Simulation summary

SrCaO2 (#166) by rigid-ion Morse (force field) -> stiffness matrix element C44 70.92 GPa
TaW2Nb2 (I4/mmm) by MACE-MPA-0 (machine-learned potential) -> stiffness matrix element C44 39.00 GPa
Ga2PAs (#115), fixed In2PAs cell by PBEsol (remark: doubtful) -> stiffness matrix element C44 36.25 GPa, isotropic Poisson ratio (VRH) 0.047, longitudinal wave speed cL in a polycrystal 4.196 km/s, transverse wave speed cT in a polycrystalline solid 2.893 km/s, Debye temperature derived from elastic moduli 313.8 K
GdGaAl2O6 (#146) by MACE-MPA-0+D3(BJ) (machine-learned potential) -> stiffness matrix element C44 76.48 GPa, isotropic Poisson ratio (VRH) 0.302, longitudinal wave speed cL in a polycrystal 6.937 km/s, transverse wave speed cT in a polycrystalline solid 3.695 km/s, Debye temperature derived from elastic moduli 567.8 K
AgScSe2 (#123) by PET-OMat-S (machine-learned potential) -> stiffness matrix element C44 11.40 GPa, isotropic Poisson ratio (VRH) 0.370, longitudinal wave speed cL in a polycrystal 4.146 km/s, transverse wave speed cT in a polycrystalline solid 1.883 km/s, Debye temperature derived from elastic moduli 227.2 K
Na2Al2SiSb (#99) by PET-OMat-S (machine-learned potential) -> stiffness matrix element C44 13.72 GPa
Fe3CoMnNi (P4mm) by MACE-MPA-0 (machine-learned potential) -> stiffness matrix element C44 115.6 GPa, isotropic Poisson ratio (VRH) 0.288, longitudinal wave speed cL in a polycrystal 5.352 km/s, transverse wave speed cT in a polycrystalline solid 2.920 km/s, Debye temperature derived from elastic moduli 431.7 K
delta-hafnium(III) nitride by r2SCAN -> stiffness matrix element C44 127.1 GPa, isotropic Poisson ratio (VRH) 0.254, longitudinal wave speed cL in a polycrystal 6.055 km/s, transverse wave speed cT in a polycrystalline solid 3.476 km/s, Debye temperature derived from elastic moduli 508.1 K [observed: C44 = 150 GPa (295 K, neutron scattering), Poisson's ratio = 0.25 (cubic), Debye temperature = 421 K (B1, calorimetric, computed per mole of metal atoms only, low-temperature specific heat)]
4H-germanium (#194) by PBE -> stiffness matrix element C44 36.38 GPa
Cr3GaP (Pm-3m) by PBEsol -> stiffness matrix element C44 12.53 GPa, max. atomic spin moment ms 1.999 μ_B, isotropic Poisson ratio (VRH) 0.331
Ga2AlSbAs2 (#156) by PET-OMat-S (machine-learned potential) -> stiffness matrix element C44 29.59 GPa
Ba2FeNbO6 (P4/mmm) by MACE-MPA-0 (machine-learned potential) -> stiffness matrix element C44 82.08 GPa
Ta2WCrP4 (P3m1) by SevenNet-l3i5 (machine-learned potential) -> stiffness matrix element C44 147.2 GPa
IrCo7 (P-6m2) by PET-OMat-S (machine-learned potential) -> stiffness matrix element C44 84.73 GPa, isotropic Poisson ratio (VRH) 0.266, longitudinal wave speed cL in a polycrystal 5.407 km/s, transverse wave speed cT in a polycrystalline solid 3.053 km/s, Debye temperature derived from elastic moduli 447.8 K
Zr2FePd3 (#166) by EAM (force field) -> stiffness matrix element C44 50.80 GPa, isotropic Poisson ratio (VRH) 0.365, longitudinal wave speed cL in a polycrystal 5.518 km/s, transverse wave speed cT in a polycrystalline solid 2.544 km/s, Debye temperature derived from elastic moduli 334.0 K
BaFeCO2 (#123) by SevenNet-0 (machine-learned potential) -> stiffness matrix element C44 36.58 GPa